Formula; Space group; Theory; Result; lab value
ZnIn2S4; P63mc; r²SCAN+rVV10; calculated least direct gap 0.54 eV; band gap 2.4 eV (hexagonal, powder, UV-vis diffuse reflectance)
tetragonal Cs₃W₂NCl₁₀; I4/mmm; HSE06 hybrid DFT; calculated least direct gap 1.18 eV; -
orthorhombic BaYGa₃O₇; Cmm2; HSE06 hybrid DFT; "calculated least direct gap 5.04 eV; calculated band gap with spin-orbit coupling 5.03 eV"; -
monoclinic BaBiAuTe₃; P2₁/m; HSE06 hybrid DFT; "calculated least direct gap 1.04 eV; calculated band gap with spin-orbit coupling 0.24 eV; calculated least direct gap with spin-orbit coupling 0.31 eV"; -
monoclinic KVS₃; P2₁/m; HSE06 hybrid DFT; "calculated least direct gap 0.80 eV; calculated band gap with spin-orbit coupling 0.66 eV; calculated least direct gap with spin-orbit coupling 0.80 eV"; -
triclinic C₁₂H₁₄CoN₄O₅Se₂; P1̄; HSE06 hybrid DFT; calculated least direct gap 2.30 eV; -
cubic Ra₂InNbO₆; Fm3̄m; HSE06 hybrid DFT; "calculated least direct gap 5.09 eV; calculated band gap with spin-orbit coupling 5.07 eV; calculated least direct gap with spin-orbit coupling 5.09 eV"; -
orthorhombic Rb₃AgSi₄; Pmmn; HSE06 hybrid DFT; "calculated least direct gap 1.94 eV; calculated band gap with spin-orbit coupling 1.72 eV"; -
RbMgAuSe2; Cmme; HSE06 hybrid DFT; "calculated least direct gap 2.95 eV; calculated band gap with spin-orbit coupling 2.75 eV; calculated least direct gap with spin-orbit coupling 2.79 eV"; -
tetragonal Rb₂ZnSiTe₄; I4̄2m; HSE06 hybrid DFT; "calculated least direct gap 2.01 eV; calculated band gap with spin-orbit coupling 1.50 eV; calculated least direct gap with spin-orbit coupling 1.98 eV"; -
monoclinic Sr₂BiPuO₆; C2/m; r2SCAN meta-GGA; "calculated least direct gap 1.28 eV; calculated band gap with spin-orbit coupling 1.15 eV"; -
Ba4Am3O10; I4/mmm; HSE06 hybrid DFT; calculated least direct gap 0.41 eV; -
rhombohedral Rb₃Cu₃As₂; R3̄m; r²SCAN+rVV10; calculated least direct gap 1.59 eV; -
melilite-type Sr₂ZnGe₂OS₆; -; GW (G0W0 from r²SCAN); "calculated least direct gap 4.37 eV; quasiparticle weight at valence top 0.78; quasiparticle weight at conduction bottom 0.81; calculated band gap with spin-orbit coupling 4.33 eV; calculated least direct gap with spin-orbit coupling 4.35 eV"; band gap 3.3 eV (tetragonal), band gap 3.3 eV (powder, 295 K, diffuse reflectance)
orthorhombic Na₂SrZnAs₂; Pmc2₁; HSE06 hybrid DFT; "calculated least direct gap 0.66 eV; calculated band gap with spin-orbit coupling 0.62 eV"; -
rhombohedral RaIrF₆; R3̄m; HSE06 hybrid DFT; calculated least direct gap 2.14 eV; -